TiNi3Cu in P-3m1; DFT-r2SCAN; density: 8.38 g/cm³; energy above competing phases: 24 meV/atom; cohesive energy: 4.84 eV/atom; states at Fermi level: 0.19 per eV per atom
K2NiC2 in P-3m1, (10-10) surface; DFT-r2SCAN (remark: on (10−10), next to Ni); barrier to splitting gaseous H2 in r2SCAN: 0.16 eV; barrier to splitting adsorbed H2 in r2SCAN: 0.23 eV; transition-state energy for splitting H2 in r2SCAN: 0.16 eV; energy of H2's fragments side by side in r2SCAN: 0.12 eV
TeF6 in R-3; r2SCAN+rVV10; calculated band gap: 5.69 eV
Al$_{4}$Cd$_{3}$Ag$_{5}$ in #187; DFT-PBEsol; shear modulus: 35 GPa; Young's modulus: 93 GPa
Tl10Sr12O17 in P-3m1; DFT-HSE06; energy of formation: -1.90 eV/atom
In$_{2}$BiO$_{3}$F$_{3}$ in #14, H$_{i}$; a hydrogen-like model (on r2SCAN's band mass) (remark: a hydrogen-like estimate); defect's donor level by DD-RSH-CAM, below the conduction-band bottom: 0.01 eV; defect's deepest level by DD-RSH-CAM, from the nearer band edge: 0.01 eV
TlInS2-II in R-3m; r2SCAN+rVV10; binding energy of a hydrogen-like acceptor: 17.1 meV; orbital radius of a hydrogen-like acceptor: 12.3 Å; binding energy of a hydrogen-like donor: 4.1 meV; orbital radius of a hydrogen-like donor: 54.0 Å; static permittivity that screens a point charge: 32.6
NbMo7 in P4/mmm, (100) surface; DFT-r2SCAN (remark: on the NbMo3 side of (100), with the saddle 0.39 eV below the gas); barrier to splitting gaseous H2O in r2SCAN: 0.00 eV
Rb3As2Br9 in P-3m1; r2SCAN+rVV10; density: 4.15 g/cm³; energy above competing phases: -39 meV/atom; cohesive energy: 2.75 eV/atom
θ-Al2O3 in C2/m; DFT-HSE06; volume: 9.3 Å³/atom; vs measured: volume = 9.37 Å³/atom (diffraction)
Pt5Si4 in I4/m, (231) surface; DFT-r2SCAN; surface energy: 1.37 J/m2
KAgMgSnO4 in P21/c, (101) surface; r2SCAN+rVV10; surface energy: 0.87 J/m2
AgCu$_{4}$Dy in #216; DFT-r2SCAN; energy of formation: -0.25 eV/atom
Al$_{2}$SiS$_{2}$ in #160; r2SCAN+D4; density: 2.24 g/cm³
BiSbS3 in Pnma; r2SCAN+rVV10; volume: 24.8 Å³/atom
Au$_{2}$Cu$_{6}$Pd$_{4}$Y (001) surface in #71; DFT-r2SCAN; surface energy: 1.38 J/m2